Compound & Space group & System & measured & Method & Remark & Result \\
\hline
2H-ScCuO2 & P63/mmc & - & ScCuO2 (phase not stated): band gap = 3.5 eV & evGW0@r²SCAN & - & theoretical largest spacing between adjacent energy levels near the Fermi level 3.772 eV; theoretical HOMO-LUMO energy gap ΔEHL 3.772 eV \\
K2Li2SeTe & P4mm & neutral Se-on-Te antisite, 48-atom cell & - & r2SCAN & - & theoretical largest spacing between adjacent energy levels near the Fermi level 2.973 eV; theoretical HOMO-LUMO energy gap ΔEHL 2.973 eV \\
SrGd2O4 & Fd-3m, cubic & neutral antisite Gd on the Sr sublattice, 28-atom supercell & - & HSE06 & - & theoretical largest spacing between adjacent energy levels near the Fermi level 4.496 eV; theoretical HOMO-LUMO energy gap ΔEHL 0.000 eV \\
Sn3O4 & P21/c, monoclinic & Mo-for-Sn substitution (3-fold site), 1-in-12 replacement & Sn3O4 (P21/c): band gap = 2.46 eV (powder, nanostructure, UV-vis diffuse reflectance) & PBEsol & - & theoretical largest spacing between adjacent energy levels near the Fermi level 0.602 eV; theoretical HOMO-LUMO energy gap ΔEHL 0.000 eV \\
MgC2 & P42/mnm, tetragonal & Au-for-Mg substitution, 6.25% Au substitution & - & HSE06 & doubtful & theoretical largest spacing between adjacent energy levels near the Fermi level 1.462 eV \\
chalcopyrite CuAlSe2 & I-42d & Mn substituting for Al, 1 in 8 & undoped CuAlSe2 (I-42d): band gap = 2.67 eV (direct) & HSEsol & - & theoretical largest spacing between adjacent energy levels near the Fermi level 1.899 eV; theoretical HOMO-LUMO energy gap ΔEHL 0.000 eV; net magnetic moment of the simulation cell (spin only) 4 μB; highest spin moment of any atom 4.361 μB \\
Hf2SnSSe5 & Cm, monoclinic & - & - & HSE06+D3(BJ) & - & theoretical largest spacing between adjacent energy levels near the Fermi level 0.730 eV; theoretical HOMO-LUMO energy gap ΔEHL 0.730 eV \\
ordered Zr0.5Ti0.5FeIrAl & P-4m2, tetragonal & - & - & HSE06 & - & theoretical largest spacing between adjacent energy levels near the Fermi level 1.624 eV; theoretical HOMO-LUMO energy gap ΔEHL 1.624 eV \\